Simulation summary

CaMgTl2Br3Cl3 in P1 / N12 / orientationally averaged refractive index in the long-wavelength limit 1.934
MgNb2O6 in C2/m / N12 / orientationally averaged refractive index in the long-wavelength limit 2.070
Ba2ScTaO6 in P4/mmm / PBEsol / orientationally averaged refractive index in the long-wavelength limit 2.252 / optical anisotropy Δn (ne − no) 0.022
GaAl6BN8 in P-4m2 / PBEsol / orientationally averaged refractive index in the long-wavelength limit 2.216 / optical anisotropy Δn (ne − no) -0.001
MgZn7SSe7 in P3m1 / PBEsol / orientationally averaged refractive index in the long-wavelength limit 2.603
LuScIn2N4 in R-3m / PBEsol / orientationally averaged refractive index in the long-wavelength limit 3.011
NaSrSCl in R3m / PBEsol / orientationally averaged refractive index in the long-wavelength limit 1.885 / optical anisotropy Δn (ne − no) -0.089
Ba2AgO2I in R-3m / PBEsol / orientationally averaged refractive index in the long-wavelength limit 2.055 / optical anisotropy Δn (ne − no) -0.008
MgAgCl3 in R-3, +3% (0001) biaxial strain / r²SCAN / orientationally averaged refractive index in the long-wavelength limit 1.796 / optical anisotropy Δn (ne − no) -0.085
LuSi2NbO8 in I-4m2 / PBEsol / orientationally averaged refractive index in the long-wavelength limit 2.132 / optical anisotropy Δn (ne − no) 0.084
RbNaZnSe2 in I-4m2 / PBEsol / orientationally averaged refractive index in the long-wavelength limit 2.336
CsRbLa2O4 in P-6m2 / PBEsol / orientationally averaged refractive index in the long-wavelength limit 2.012 / optical anisotropy Δn (ne − no) -0.119
LaScO3 in P21/m / PBEsol / orientationally averaged refractive index in the long-wavelength limit 2.060; vs experimental value: LaScO3 (Pnma): refractive index = 2.11 (film, ellipsometry at 400 nm)
Al2Se2Te in I41md / PBEsol / orientationally averaged refractive index in the long-wavelength limit 2.512 / optical anisotropy Δn (ne − no) -0.080
Sr3Ti2GeO9 in P-3m1 / PBEsol / orientationally averaged refractive index in the long-wavelength limit 2.353 / optical anisotropy Δn (ne − no) -0.018
SrAl2S4 in I422 / PBEsol / orientationally averaged refractive index in the long-wavelength limit 2.202 / optical anisotropy Δn (ne − no) 0.122